Computed values

crystal	space group	case	functional	remark	theoretical band gap [eV]	measured
(100)-oriented La<sub>4</sub>HfAs<sub>5</sub> surface	I4, No. 79	14.1 Å film	PBEsol	-	0.00	-
(110)-oriented W<sub>8</sub>Cr surface	I4/mmm, No. 139	13.2 Å film	HISS	-	0.00	-
CoCu3Al6	P3m1	(11-20) surface, 8.1 Å film	HSE06	-	0.00	-
LiMoOsAl	F-43m, No. 216	-	HSEsol	-	0.00	-
(11-20)-oriented LiYbPb surface	P-6m2, No. 187	4.8 Å film	PBEsol	-	0.00	-
ZrSnS<sub>4</sub>	P2<sub>1</sub>/m, No. 11	sheet, 2 layers	r2SCAN+D3(BJ)	-	1.56	-
(001)-oriented Ca<sub>5</sub>Pt<sub>2</sub> surface	C2/c, No. 15	7.5 Å film	HSE06	-	0.00	-
GdCo<sub>2</sub>B<sub>2</sub>	-	(101) film, about 10 Å thick, with Pt for the outermost Co	HSEsol	-	0.00	-
(010)-oriented Hf<sub>3</sub>RhCo<sub>2</sub> surface	Cmmm, No. 65	13.4 Å film	SG4	-	0.00	-
(001)-oriented YRuO<sub>3</sub> surface	Pnma, No. 62	10.2 Å film	r2SCAN	-	0.00	bulk YRuO3 (Pnma): band gap = 0.07 eV (temperature dependence of resistivity)
PtSSe	R-3m, No. 166	sheet, 1 layer	optB88-vdW	-	1.49	-
Pt<sub>5</sub>Sn	Cmmm, No. 65	-	HSE06	-	0.00	-
RuFeIr<sub>4</sub>	Pmmm, No. 47	-	LDA+SOC	-	0.00	-
(010)-oriented Ag<sub>2</sub>CdSiSSe<sub>3</sub> surface	Cm, No. 8	4.1 Å film	HSE06	-	2.82	-
MoSeTe	Pnnm, No. 58	-	r2SCAN+D3(BJ)	-	0.87	-
Mo<sub>3</sub>Ga<sub>3</sub>B	Imm2, No. 44	-	HSE12s	-	0.00	-
YPt<sub>2</sub>In	-	(010) film, about 9 Å thick (on the ordered crystal's own axes), with Al for the outermost In	r2SCAN	-	0.00	-
(010)-oriented M'-YbTaO<sub>4</sub> surface	-	10.7 Å film	HSE06	4f levels left out	5.76	-
InSbTe3	Pnma	sheet, 4 layers	HSE06+D3(BJ)	-	0.92	-
Heusler TiNi2Ga	Fm-3m	-	r2SCAN	-	0.00	-
ZrNiSi2	Cmcm	-	HSE06	-	0.00	-
(11-20)-oriented MgScPd<sub>4</sub>Sn<sub>2</sub> surface	R-3m, No. 166	11.4 Å film	HSE06	-	0.00	-
MgTaPt<sub>2</sub>	P4/mmm, No. 123	-	MS1	-	0.00	-
ZrP2O6F2	P-3m1	sheet, 2 layers	rVV10	-	4.16	-
Cs<sub>3</sub>K<sub>2</sub>AuAs<sub>2</sub>	-	(11-20) film, about 9 Å thick (on the ordered crystal's own axes), with Cu for the outermost Au	HISS+SOC	-	0.61	-
Ta5Rh4Pd	P4/mmm	(110) surface, 8.0 Å film	HSE06	-	0.00	-
FrRuF6	R-3m	(11-20) surface, 8.1 Å film	HSE06	-	3.86	-
Ti<sub>2</sub>Ta<sub>2</sub>NbRu<sub>5</sub>	P4/mmm, No. 123	-	MGGAC	-	0.00	-
Ca2ZnNSb	P21/m	-	HSE06	-	0.87	-
Sc3SiSe2	Immm	(100) surface, 7.6 Å film	HSE06	-	0.00	-
Ba3Ag2Sn2	-	(001) film, about 8 Å thick (on the ordered crystal's own axes), with Si for the outermost Sn	PBEsol	-	0.00	-
BaAl<sub>2</sub>S<sub>4</sub>	Cccm, No. 66	-	evGW0@r2SCAN	-	5.55	BaAl2S4 (cubic, Pa-3): band gap = 4.1 eV